DFT results

We ran r2SCAN on rhombohedral SrSnS2 (R-3m, No. 166) and found that its formation enthalpy is -1.39 eV/atom.
When YPt3B2 (P6/mmm) is calculated with PBEsol, the lowest zone-centre optic mode frequency (negative when imaginary) is -72.96 1/cm.
When orthorhombic Ba4BiAsO8 (Cmmm, No. 65) (+1.5% axial strain in the [100] direction) is calculated with HISS+SOC, the calculated min. direct gap is 3.455 eV, the strain energy E_s is 1.583 meV/atom and the uniaxial tensile stress (negative in compression) is 2.035 GPa.
We ran PET-OMAD-S+D3(BJ) (machine-learned potential) on AgCOBr (Pmn21) and found that its lowest zone-centre optic mode frequency (negative when imaginary) is 32.92 1/cm.
We ran PET-OMat-S (machine-learned potential) on orthorhombic WRh2 (Immm, No. 71) and found that its polycrystalline shear modulus in the Voigt-Reuss-Hill approximation is 119.8 GPa, its Hill-averaged Young's modulus is 311.6 GPa, its Poisson's ratio from the Hill-averaged bulk and shear moduli is 0.300, its aggregate compressional wave velocity V_P is 5.339 km/s, its aggregate shear-wave velocity V_S is 2.853 km/s and its Debye characteristic temperature from elastic data is 387.8 K.
When tetragonal Ti2HfSb (P4/mmm, No. 123) is calculated with optB88-vdW, the near-Fermi-level density of states (DOS, window half-width ≈ 0.2 eV) is 1.229 states/eV per atom and the average electron speed at the Fermi level is 2.233 10⁵ m/s.
We ran HSE06 on cubic CuGeSb (P213, No. 198) and found that its formation enthalpy is 0.23 eV/atom.
We ran PET-OMAD-S (machine-learned potential) on MgTi2Ir (Fm-3m) and found that its volume per atom is 15.6 Å3/atom.
When Er2BiN2 (I4/mmm) (on the lattice of Er2BiO2) is calculated with r2SCAN, the near-Fermi-level density of states (DOS, window half-width ≈ 0.2 eV) is 0.770 states/eV per atom, the spin polarization around the Fermi energy is -19.56 % and the largest atomic spin magnetic moment is 2.989 Bohr magnetons.
We ran PBEsol on orthorhombic BaYAuTe3 (Cmcm, No. 63) (at the lattice parameters of BaLaAuTe3) and found that its calculated band gap is 0.61 eV.
When monoclinic CaSnC4N4S4 (C2, No. 5) is calculated with PET-OMAD-S (machine-learned potential), the polycrystalline shear modulus in the Voigt-Reuss-Hill approximation is 15.32 GPa, the Hill-averaged Young's modulus is 39.05 GPa, the Poisson's ratio from the Hill-averaged bulk and shear moduli is 0.274, the aggregate compressional wave velocity V_P is 4.257 km/s, the aggregate shear-wave velocity V_S is 2.374 km/s and the Debye characteristic temperature from elastic data is 305.7 K.
When tetragonal HfTiZnGa (I-4m2, No. 119) is calculated with LDA, the volume per atom is 15.7 Å3/atom.
We ran r2SCAN on tetragonal SrCu3O4 (P4/mmm, No. 123) and found that its net magnetic moment μ is 0.15 μ_B/atom.
When delafossite AgAlO2 (R-3m, No. 166) (pressure: 3 GPa) is calculated with HSE06, the volume per atom is 10.9 Å3/atom. In the lab, AgAlO2 (P63/mmc) at ambient pressure shows a volume of 11.09 Å³/atom (diffraction).
We ran r2SCAN on MnCo3 (R-3m) (on the lattice of RuCo3) (remark: without LO-TO splitting) and found that its highest phonon wavenumber at q = 0 (without LO–TO splitting) is 274 1/cm.
When beta-V2O5 (+2.4% equibiaxial strain in (001), other strain components zero) is calculated with rVV10 (remark: without LO-TO splitting), the highest phonon wavenumber at q = 0 (without LO–TO splitting) is 1037 1/cm. As measured, unstrained V2O5 (P21/m) has a highest zone-centre phonon of 1017 cm⁻¹ (powder, Raman spectroscopy).